With AM05, we obtain for tetragonal TlCs2Cl5 (I4mm) a volume of 38.9 Å³/atom. Measurements on TlCs2Cl5 (Pnma) find a volume of 32.49 Å³/atom (diffraction).

Calculations on tetragonal AlInNi2Pt2Ti2 (P-4m2) (+0.5% uniaxial strain along [001]) with DFT-PBEsol yield a density of states within about 0.2 eV of the Fermi level of 0.805 states/eV per atom, an energy relative to the unstrained cell of 0.074 meV/atom and a uniaxial stress, positive in tension of 0.251 GPa.

Calculations on trigonal InSbCl6 (P312) with vdW-DF-cx yield an elastic constant C13 of 2.41 GPa, an elastic constant C33 of 13.84 GPa, an elastic constant C44 of 2.96 GPa and a Poisson's ratio (Hill average) of 0.298.

Calculations on monoclinic nickel monosilicide (C2/m) with HSE12s yield a density of states within about 0.2 eV of the Fermi level of 0.284 states/eV per atom and a mean Fermi velocity of 10.79 10⁵ m/s.

With DFT-r2SCAN, we obtain for trigonal Cr2ZrSiC4 (P3m1) an energy of formation of 0.20 eV/atom.

With rVV10, we obtain for trigonal WTaS2Se2 (P3m1) (+3% biaxial strain in the (0001) plane, other dimensions held) a density of states within about 0.2 eV of the Fermi level of 0.490 states/eV per atom, an energy relative to the unstrained cell of 25.07 meV/atom and a mean in-plane stress, positive in tension of 6.108 GPa.

Calculations on Li3PTe4 (I-42m) with DFT (LDA) yield a volume of 27.3 Å³/atom.

With DFT-PBEsol, we obtain for hexagonal InZnTi4O2 (P-6m2) (remark: without LO-TO splitting) a top optical phonon of 497 cm-1.